Calculated properties

According to PET-OMat-S (machine-learned potential), LiTaOsPb (F-43m, no. 216) has a lowest optical-branch frequency at the BZ center (negative for an imaginary mode) of 130.9 cm^-1, an orientation-averaged phonon thermal conductivity at 300 K of 6.726 W/m-K and an isotopically pure lattice thermal conductivity κ_pure at 300 K, averaged over x, y and z of 6.764 W/m-K.
At the GGA-PBEsol level, ZrN (P-62m, no. 189) shows a volume per atom of 12.9 A^3/atom. Experiment gives ZrN (Fm-3m) a volume of 11.99 Å³/atom (diffraction).
According to HISS, Al3GaSi2O10 (Pnn2, no. 34) (remark: doubtful: it includes the strain energy of another functional's geometry) has an energy of mixing ΔE_mix (reference states: Al2SiO5 and Ga2SiO5, both in space group Pnnm) of 3.362 meV/atom.
At the GGA-PBEsol level, WPd3 (I4/mmm, no. 139) shows a (ρλ)_ab of 7.886 10⁻¹⁶ Ω m² and an out-of-plane (c-axis) ρλ product of 24.31 10⁻¹⁶ Ω m².
At the GGA-PBEsol level, Li2NbPO6 (R-3, no. 148) (remark: without LO-TO splitting) shows a highest Γ-point phonon frequency of 912 cm^-1.
According to r²SCAN, Ti2FeIr2NiAl2 (P-4m2, no. 115) has a formation energy of -0.83 eV per atom.
According to HSE03, MgMoSe4 (C2/c, no. 15) ((010)-plane biaxial strain: +1.5%) has a calculated bandgap of 0.23 eV.
According to GGA-PBEsol, CaLu2O4 (Cmcm, no. 63) has a K0 of 139 GPa.
According to PBEsol+DMFT, NiPt3Al8 (Pm-3m, no. 221) has a largest paramagnetic-state d-shell local moment at long times of 0.000 Bohr magnetons, a largest instantaneous d-electron local moment of 0.931 Bohr magnetons and a quasiparticle mass enhancement of 1.014.
According to PET-OMat-S (machine-learned potential), Zn4Si (I-42m) has a formation energy of 0.24 eV per atom.
At the PET-OMat-S (machine-learned potential) level, TaAuPtNi (I-4m2, no. 119) (remark: without LO-TO splitting) shows a highest Γ-point phonon frequency of 191 cm^-1.
According to GGA-PBEsol, Ba2ZrHfO6 (P4/mmm, no. 123) has a K0 of 169 GPa.
At the GAM level, CoCuPd8 (Cmmm, no. 65) (at 6 gigapascals) shows a total magnetic moment per atom of 0.44 μ_B/atom.
At the r²SCAN level, YAg2Zn2 (I4/mmm, no. 139) shows a lowest optical-branch frequency at the BZ center (negative for an imaginary mode) of 94.25 cm^-1.
According to LAK, Sn2Hg2ZnS5 (R3m, no. 160) has a calculated minimum direct energy gap of 0.609 eV.
According to LDA, GaAl2BN4 (I-4, no. 82) has a calculated bandgap of 3.02 eV.